Simulation summary

formula & symmetry & case & method & remark & result & expt. \\
\hline
WZrS4 & P2221 & - & PBEsol & doubtful: it includes the strain energy of another functional's geometry & relative energy vs. I-4 ordering -25.83 meV atom⁻¹ & - \\
Nb2ZrRe & P2/m & - & MACE-MPA-0 (machine-learned potential) & - & lowest ω_opt(Γ) (< 0 if imaginary) 131.9 cm⁻¹ & - \\
cesium lithium scandium chloride (Cs2LiScCl6) & #166 & - & PBE & - & calculated minimum direct energy gap 3.890 eV & - \\
ordered In0.5Ga0.5Bi & #115 & - & TPSS & doubtful & electronic density of states near the Fermi level (within about 0.2 eV) 0.245 states/eV per atom & - \\
Al4C3 (tetraaluminium tricarbide) & #166 & in the Ga4C3 lattice & PBE & - & average nearest-neighbor distance 2.035 angstrom; first-shell ⟨d⟩ at the Al site 2.100 angstrom & - \\
cubic perovskite calcium titanium trioxide & - & - & PBEsol+U & - & volume 12 Å³/atom & CaTiO3 (Pnma): volume = 11.17 Å³/atom (298 K, diffraction) \\
BaClSb & #9 & +1% [010] uniaxial strain & SevenNet-0+D3(BJ) (machine-learned potential) & doubtful: it relaxed to a cell whose proportions differ from the given one's by over 8% & volume 37 Å³/atom & - \\
indium gallium oxide (InGaO3) & #8 & +3% [010] uniaxial strain & PET-OMAD-S (machine-learned potential) & - & volume 12 Å³/atom & unstrained InGaO3 (P63/mmc): volume = 11.42 Å³/atom (diffraction) \\
intermetallic Fe3Co2Cu7 & #115 & in the Fe3Co2Ni7 lattice & RPBE & - & electronic density of states near the Fermi level (within about 0.4 eV) 0.811 states/eV per atom; spin polarisation of the electronic states near the Fermi level -63.40 %; largest on-site spin moment 2.668 μ_B & - \\
SnAl2 & Immm & - & PBE & - & lattice parameter a 3.077 angstrom; unit-cell parameter b 3.962 angstrom; cell parameter along the c axis 10.24 angstrom; ρ 4.595 g/cc; average nearest-neighbor distance 2.915 angstrom; minimum first-shell coordination distance d_min of Sn 3.077 angstrom & - \\
ordered Ba0.5Ca0.5Mg2As2 & #10 & under biaxial strain of -2.4% in the (001) plane & HSE06@PBE & - & calculated minimum direct energy gap 1.845 eV & - \\
ordered In0.5Al0.5GaO3 & #8 & - & r2SCAN & - & average electron effective mass 0.28 m₀ & - \\